Computed values

orthorhombic GdScO3, -3% [001] uniaxial strain, lateral dimensions fixed / rigid-ion Morse (force field) / lowest optical phonon at the zone centre (negative if imaginary): 71.48 cm⁻¹
tetragonal ordered MgS0.2Se0.8 (I4/mmm, tetragonal), (001)-plane biaxial strain: +1.5%, cell clamped out of plane / DFT (PBEsol) / lowest optical phonon at the zone centre (negative if imaginary): 63.62 cm⁻¹ / mean electronic relative permittivity: 6.423 / long-wavelength refractive index (mean over directions): 2.534 / birefringence (extraordinary less ordinary index): -0.018
trigonal HfSSe (P3m1, trigonal), -4.5% equibiaxial strain in (0001) / GW (G0W0@r2SCAN) / calculated smallest direct gap: 2.037 eV
tetragonal ordered CsBa0.5Sr0.5Cl3 (P4/m, tetragonal) / PET-OMat-S+D3(BJ) (machine-learned potential) / formation energy: -2.58 eV per atom
cubic Mn2FeGa, -2% equibiaxial strain in (001) / DFT (PBEsol) (remark: doubtful; without LO-TO splitting) / highest zone-center phonon: 292 cm⁻¹
WRuIr2 (I4/mmm) / r2SCAN meta-GGA / formation energy: -0.24 eV per atom
RhGe2 (I4/mcm) / HSE06 hybrid DFT / lowest optical phonon at the zone centre (negative if imaginary): 105.6 cm⁻¹
tetragonal ZrAuCd2 (P4/mmm, tetragonal) / PET-OMat-S (machine-learned potential) (remark: without LO-TO splitting) / highest zone-center phonon: 178 cm⁻¹
double perovskite Ba2CdWO6 / PET-OMAD-S+D3(BJ) (machine-learned potential) / volume: 14.2 Å³ per atom
orthorhombic TiRuC (Pmn21, orthorhombic) / BEEF-vdW / volume: 12.0 Å³ per atom
SiC (Pnnm) / DFT (PBEsol) / volume: 10.8 Å³ per atom; vs observed: SiC (R3m): volume = 10.33 Å³/atom (diffraction)
tetragonal AgLa2Y (I-4m2, tetragonal), at the lattice parameters of MgLa2Y / mBEEF / mean Fermi velocity: 2.340 10⁵ m/s